DFT results

Sr₄AuCd₃ [P4/mmm] was studied in r2SCAN, where its E_f equals -0.44 eV per atom.
Within r2SCAN, GdSc₂N₃ [P3̄m1] is found to have a shear modulus μ of 139 GPa and a modulus of elasticity of 335 GPa.
Within HSE06, SrY₂Te₄ [P2/m] is found to have a calculated bandgap of 1.33 eV.
Within r2SCAN, the (312̄) surface plane of Fe₈Ni [C2/m] is found to have a surface energy σ of 2.51 J m-2.
LaGaBi2 [P6/mmm] was studied in r²SCAN+rVV10, where its shear modulus μ equals 34 GPa and its modulus of elasticity equals 86 GPa.
A Va(W)⁰ center in Lu₂WO₆ [P2/c] (in the tungsten-rich limit) was studied in r2SCAN, where its formation enthalpy equals 14.20 eV.
Within r²SCAN+rVV10, SrSbO₂Cl [Cmcm] is found to have a D_calc of 4.99 g/cm3, an energy relative to competing phases of -63 meV atom⁻¹ and a cohesive energy of 4.71 eV per atom.
Within r2SCAN, YCu4Al2 [I4/mmm] is found to have an average volume per atom of 14.7 A^3/atom.
Within RPBE, the (100) surface plane of Cs₃Au₂ [Pnma] (remark: relaxed again to a c axis 9% longer than its try's) is found to have an E_ad of H using RPBE of -0.07 eV.
Within r²SCAN+rVV10, CaPb₂Br₆ [R3̄m] is found to have a D_calc of 5.05 g/cm3, an energy relative to competing phases of 31 meV atom⁻¹ and a cohesive energy of 3.36 eV per atom.
HgCd₂Se₂S [Imm2] was studied in r²SCAN+rVV10, where its magnetic moment equals 0.00 μB per atom.
U4Nb4C7 [R3m] (no spin) was studied in r2SCAN, where its E_f equals -0.43 eV per atom.
The (100) surface plane of SrMn₂F₆ [Pnma] was studied in r²SCAN+U, where its surface energy σ equals 0.66 J m-2.
Tm₂S₃ [Pnma] was studied in HSE06+D3 (remark: 4f levels left out), where its calculated smallest valence-to-conduction band separation at the same k-point equals 1.22 eV and its calculated energy gap including spin-orbit interaction equals 1.19 eV. Measurements on Tm2S3 (cubic) find a band gap of 2.43 eV.
BiCuS2 [Pnma] was studied in r²SCAN+rVV10, where its average volume per atom equals 21.6 A^3/atom. As measured, BiCuS2 (Pnma) has a volume of 21.85 Å³/atom (diffraction).
Cu₂SiTe₂Se [Cmc2₁] was studied in r²SCANh, where its average volume per atom equals 24.1 A^3/atom.
Ti₁₅VS₃₂ [C2/m] was studied in r²SCANh (remark: the magnetic order is undecided), where its magnetic moment equals 0.02 μB per atom.
Ag₁₆Cu₈P₈SeS₃₁ [P1] was studied in r²SCANh, where its calculated energy gap including spin-orbit interaction equals 2.21 eV, its D_calc equals 4.60 g/cm3 and its energy relative to competing phases equals 9 meV atom⁻¹.
Bi₄GeSe₇ [P3̄m1] was studied in r²SCAN+rVV10, where its D_calc equals 7.24 g/cm3, its energy relative to competing phases equals 16 meV atom⁻¹ and its cohesive energy equals 3.14 eV per atom.
ZnBe₃Te₄ [I4̄2m] was studied in r2SCAN, where its calculated bandgap equals 2.38 eV.
Within r2SCAN, the (112̄0) surface plane of CoZnSb₂ [P3̄m1] (ISPIN = 1) is found to have a workfunction of 4.60 eV.
Within r2SCAN, Ra3LaO4 [C2/m] is found to have a magnetic moment of 0.00 μB per atom.
Within r2SCAN, ScZr₂In [I4/mmm] is found to have an E_f of -0.30 eV per atom.
MnZn₈ [I4/mmm] was studied in r2SCAN, where its D_calc equals 7.55 g/cm3, its energy relative to competing phases equals 24 meV atom⁻¹, its cohesive energy equals 1.68 eV per atom and its N(E_F) equals 0.29 per eV per atom.